Simulation summary

We ran r2SCAN shifted to the HSE06 gap on AlNb3(AsO4)6 [R3] and found that its refractive index at 589 nm (across c) is 1.85 and its refractive index at 589 nm (along c) is 1.84.
We ran r2SCAN+rVV10 on Rb$_2$MgPa$_2$Te$_6$ [C2/m, monoclinic] and found that its nearest neighbours (Mg–Te) is 3.03 Å, its nearest neighbours (Pa–Te) is 3.09 Å and its nearest neighbours (Rb–Te) is 3.63 Å.
We ran DFT (r2SCAN) on Mg5PtIn [P4/mmm] and found that its interband ε2 (0.5 eV) is 55, its interband ε2 (0.75 eV) is 51, its interband ε2 (1 eV) is 32, its interband ε2 (1.25 eV) is 27, its interband ε2 (1.5 eV) is 27 and its interband ε2 (2 eV) is 21.
When Ba3MgIrO6 [R-3c] is calculated with DFT (r2SCAN), the electron density of states mass is 6.6 m_e, the effective density of conduction states at 300 K is 4.2e+20 per cm³, the distance to the next conduction band of its spin is 0.00 eV, the distance to the conduction bottom of the other spin is 2.68 eV, the hole mass is 2.8 m_e and the hole density of states mass is 2.2 m_e.
We ran DFT (r2SCAN) on NaSr$_2$ [I4/mmm, tetragonal] and found that its mean Bader basin volume (Na) is 23.9 Å³ and its mean Bader basin volume (Sr) is 63.3 Å³.
When lanthanum aluminate (LaAlO$_3$) [C2/c, monoclinic] is calculated with DFT (r2SCAN), the electrons per atom (filled shells, O 2p) is 5.0 and the band centre from the valence band top (filled shells, O 2p) is -1.64 eV.
We ran DFT (r2SCAN) on La2Pd3ZnAs4 [P-4m2] and found that its permittivity at 633 nm (ε1) is 5.5 and its permittivity at 633 nm (ε2) is 15.
When NbVMo$_6$ [Amm2, orthorhombic] is calculated with DFT (r2SCAN), the electrons per atom (filled shells, Nb 4d) is 4.2, the band centre from the Fermi level (filled shells, Nb 4d) is -2.56 eV, the electrons per atom (filled shells, V 3d) is 3.8, the band centre from the Fermi level (filled shells, V 3d) is -1.79 eV, the electrons per atom (filled shells, Mo 4d) is 5.2 and the band centre from the Fermi level (filled shells, Mo 4d) is -2.62 eV.
We ran DFT (r2SCAN) on Ca8IrGa2 [C2/m] and found that its states at the Fermi level is 0.76 per eV per atom.
We ran r2SCAN with spin–orbit coupling on YHf$_2$Fe$_9$ [R-3m, rhombohedral] and found that its spin magnetisation is 1.23 T.
When K$_2$AsTe$_2$ [Pnma, orthorhombic] is calculated with r2SCAN+rVV10, the electron density of states mass is 1.1 m_e, the effective density of conduction states at 300 K is 3.1e+19 per cm³, the distance to the next conduction band is 0.00 eV, the hole mass is 0.69 m_e, the hole density of states mass is 1.2 m_e and the effective density of valence states at 300 K is 3.2e+19 per cm³.
When K3AgO2 (P212121) is measured, the volume is 21.24 Å³/atom (diffraction). When K$_3$AgO$_2$ [Pnnm, orthorhombic] is calculated with DFT (r2SCAN), the volume is 22.2 Å³ per atom.
We ran DFT (r2SCAN) on VFe$_3$Al$_2$ [Cmmm, orthorhombic] and found that its net magnetic moment is 0.00 μB per atom.
When chlorosodalite (Na$_4$Al$_3$Si$_3$O$_{12}$Cl) is calculated with DFT (r2SCAN), the quadrupole coupling size (O) is 3.63 MHz, the highest NQR line (O) is 1.07 MHz and the field gradient Vzz (Cl) is 0.00 ×10²¹ V/m².
We ran r2SCAN+rVV10 on In2Ta3Te6 [R32] and found that its volume is 28.2 Å³ per atom.
We ran r2SCAN+rVV10 on K$_2$PuI$_4$Br$_2$ [C2/m, monoclinic] and found that its net magnetic moment is 0.00 μB per atom.